{"formula": "Mg5STe4", "sg": "I-4m2", "case": "(100) surface, 6.7 Å film", "xc": "HSE06", "remark": "doubtful: the cells may differ in a second way, such as a distortion that only some of them made, so their differences needn't come from the stated change", "calculated bandgap [eV]": 2.94}
{"formula": "Au-Cu compound Au4Cu3", "sg": "I4/mmm", "case": "(100) surface plane, 7.3 Å slab", "xc": "optPBE-vdW", "calculated bandgap [eV]": 0.00}
{"formula": "InGa4PAs4(010) surface", "sg": "Imm2", "case": "6.0 Å slab", "xc": "HSE06", "calculated bandgap [eV]": 0.75}
{"formula": "MgAl2Nb6C3", "sg": "Cm", "xc": "HSE03", "calculated bandgap [eV]": 0.00}
{"formula": "Sr2ScO3F", "sg": "P4/nmm", "case": "(100) surface, 8.0 Å film", "xc": "PBEsol", "calculated bandgap [eV]": 3.33, "expt.": "bulk Sr2ScO3F (K2MgF4-type layered perovskite, I4/mmm): band gap 5.38 eV (powder, diffuse reflectance spectroscopy)"}
{"formula": "Ta-W-Zn compound Ta5W4Zn", "sg": "P4/mmm", "xc": "r2SCAN+SOC", "calculated bandgap [eV]": 0.00}
{"formula": "Hf4SnGe", "sg": "P4/mcc", "case": "(101) surface, 6.3 Å film", "xc": "PBEsol", "calculated bandgap [eV]": 0.00}
{"formula": "magnesium copper phosphide (MgCu4P2)", "sg": "P4_2/mnm", "xc": "HSE06", "calculated bandgap [eV]": 0.00}
{"formula": "Rh-Pd compound RhPd8", "sg": "I4/mmm", "xc": "HSE06", "calculated bandgap [eV]": 0.00}
{"formula": "Ti-Co-Cu compound Ti6CoCu5", "sg": "Cmm2", "case": "(010) surface plane, 12.9 Å slab", "xc": "r2SCAN+rVV10", "calculated bandgap [eV]": 0.00}
{"formula": "L12 DyAl3(111) surface", "case": "4.9 Å slab", "xc": "PBEsol", "calculated bandgap [eV]": 0.00}
{"formula": "CsK2Sb", "sg": "Fm-3m", "case": "(110) surface, 12.1 Å film", "xc": "SCAN+rVV10", "calculated bandgap [eV]": 0.67, "expt.": "CsK2Sb (cubic, Fm-3m): band gap 1.0 eV (p-type photocathode)"}
{"formula": "Cd4HgS4Se(010) surface", "sg": "Imm2", "case": "8.3 Å slab", "xc": "HISS", "calculated bandgap [eV]": 2.30}
{"formula": "zirconium tantalum niobium nitride (ZrTa2NbN4)", "sg": "P4mm", "case": "(110) surface plane, 11.0 Å slab", "xc": "TM", "calculated bandgap [eV]": 0.00}
{"formula": "Zr-Pt-Al-Ga compound Zr3Pt3AlGa2", "sg": "Amm2", "xc": "optB88-vdW", "calculated bandgap [eV]": 0.00}
{"formula": "Sc4Cu2ZnAl", "sg": "R-3m", "case": "(11-20) surface, 4.6 Å film", "xc": "HSE06", "calculated bandgap [eV]": 0.00}
{"formula": "Rh-Cu-Al compound Rh5CuAl4", "sg": "P4/mmm", "case": "(110) surface plane, 6.3 Å slab", "xc": "HISS", "calculated bandgap [eV]": 0.00}
{"formula": "Pb2CdTe3", "sg": "Immm", "case": "(001) surface, 13.2 Å film", "xc": "HSE06", "calculated bandgap [eV]": 1.01}
{"formula": "Na3Cu3P2S8", "sg": "P1", "xc": "HSE06", "calculated bandgap [eV]": 3.18}
{"formula": "NbSiSb(101) surface", "sg": "P4/nmm", "case": "13.3 Å slab", "xc": "vdW-DF-C09", "calculated bandgap [eV]": 0.00}
{"formula": "Co-Pt-Cu compound CoPtCu", "sg": "I4mm", "xc": "r2SCAN", "calculated bandgap [eV]": 0.00}
{"formula": "Ba3CaMg", "sg": "Cmcm", "xc": "HISS", "calculated bandgap [eV]": 0.00}
{"formula": "Ca4BiTe2Br", "sg": "I4/mmm", "xc": "HSE06", "calculated bandgap [eV]": 1.82}
{"formula": "Cu3AgO4", "sg": "Fmmm", "xc": "HSE06", "calculated bandgap [eV]": 0.00}